Calculated properties

[DFT (r2SCAN)] Co₃NiAlSi₃ in No. 6, (101̄) facet: γ_surf = 2.2 J/m2
[DFT (r2SCAN)] Ti₃OsIr in No. 107: bulk modulus K = 216 GPa
[DFT (r2SCAN)] SrFeF₅ in No. 15: average volume per atom = 16 Å^3/atom [experiment: SrFeF5 (P21/c): volume 13.46 Å³/atom (diffraction)]
[DFT (r2SCAN)] La₂ScNi₂PtC₄ in No. 8: average volume per atom = 15 Å^3/atom
[DFT (r2SCAN)] Sr₂RuO₅ in No. 62: energy by which the lowest altermagnetic ordering is favored over its best non-AM competitor = -12.3 meV per magnetic atom
[hybrid DFT (HSE06)] Mg₃IrO₆ in No. 14: calculated band gap Eg = 1.5 eV
[DFT (r2SCAN)] Ti₄CrC₃ in No. 57: E_f = -0.7 eV atom⁻¹
[r2SCAN+rVV10] ZnNiSb₂S₅ in No. 14: average volume per atom = 22 Å^3/atom
[DFT (r2SCAN)] Ir₂PdGe in No. 8: ρ_calc = 15.56 g/cm³, E_coh per atom = 5.68 eV atom⁻¹, density of states at the Fermi level = 0.582 per eV per atom
[HSE06 with spin-orbit coupling] Ba2SrPb2Sn4 in C2/m: bandgap calculated using HSE06 with SOC = 0.00 eV, signed inversion gap at the HSE06 level (positive if normal, negative if inverted) = -1.86 eV
[the learned potential PET-MAD, at its own relaxed structure and not DFT's] La₂AlWN₅ in No. 1: mean atomic volume of the MLFF-optimized structure = 15.06 Å^3/atom, formation energy ΔEf with structures relaxed and evaluated by a machine-learned interatomic potential = -1.326 eV atom⁻¹, ΔE_MLIP vs. competing phases (all phases MLIP-relaxed) = 135 meV per atom
[DFT (r2SCAN)] NaSbN₂ in No. 122, (100) facet (remark: may be polar): γ_surf = 1.2 J/m2